{"compound": "4H-germanium carbide", "system": "biaxial ε∥ = +2%, (0001) plane", "method": "MACE-MPA-0 (machine-learned potential)", "volume per atom [Å³/atom]": 13}
{"compound": "NbTiC2", "space_group": "P4/mmm, No. 123", "method": "PBE", "volume per atom [Å³/atom]": 11}
{"compound": "Mo2SeTe3", "space_group": "P3m1, No. 156", "method": "rev-vdW-DF2", "elastic stiffness c33 [GPa]": 46.44, "elastic stiffness c44 [GPa]": 15.32, "VRH Poisson's ratio": 0.223}
{"compound": "HgCdSe2", "space_group": "R3m, No. 160", "method": "B3PW91", "theoretical direct gap Eg,dir [eV]": 0.521}
{"compound": "NbMoS4", "space_group": "P-6m2, No. 187", "system": "biaxial ε∥ = +1.2%, (0001) plane", "method": "GFN1-xTB (tight binding)", "theoretical bandgap [eV]": 0.0}
{"compound": "Hg4S2SeTe", "space_group": "P3m1, No. 156", "system": "using the Cd4S2SeTe cell parameters", "method": "r2SCAN", "min. optical phonon freq. at Γ (imag. as negative) [1/cm]": 10.67}
{"compound": "AlCuAg2", "space_group": "P3m1, No. 156", "method": "PBE", "formation energy from the elements [eV per atom]": 0.0}
{"compound": "GaInSe2", "space_group": "R3m, No. 160", "method": "r²SCAN+D3(BJ)-ATM", "remark": "without LO-TO splitting", "ω_max(Γ) [1/cm]": 269}
{"compound": "NiPt", "space_group": "R-3m", "system": "no spin", "method": "PBEsol", "theoretical bandgap [eV]": 0.0, "experiment": "Pt0.5Ni0.5 (alloy, disordered fcc, Fm-3m): band gap = 0 eV (a metal, no gap)"}
{"compound": "diamond-cubic Ge", "space_group": "Fd-3m", "method": "MACE-MPA-0 (machine-learned potential)", "G_VRH [GPa]": 42.89, "E_VRH [GPa]": 107.8, "elastic stiffness c11 [GPa]": 113.8, "elastic stiffness c12 [GPa]": 53.97, "elastic stiffness c44 [GPa]": 54.63, "VRH Poisson's ratio": 0.257, "experiment": "shear modulus = 53.82 GPa (cubic, 298 K), Young's modulus = 133 GPa (single crystal, 298 K, whisker, along its axis), C11 = 128.5 GPa (single crystal, 298 K, adiabatic), C12 = 48.3 GPa (single crystal, 300 K), C44 = 67 GPa (single crystal, 293 K, ultrasonic), Poisson's ratio = 0.26 (296 K)"}
{"compound": "Ni3CoGeSi3", "space_group": "Pm, No. 6", "system": "biaxial ε∥ = +1%, (010) plane", "method": "LDA", "density of states N(E) averaged over approximately EF ± 0.2 eV [states/eV per atom]": 0.285, "E_strain [meV/atom]": 0.814, "average in-plane stress (tensile positive) [GPa]": 1.071}
{"compound": "BaNa4S2Br2", "space_group": "P4/mmm, No. 123", "system": "using the Na4BaS2I2 cell parameters", "method": "PBEsol", "theoretical direct gap Eg,dir [eV]": 1.976}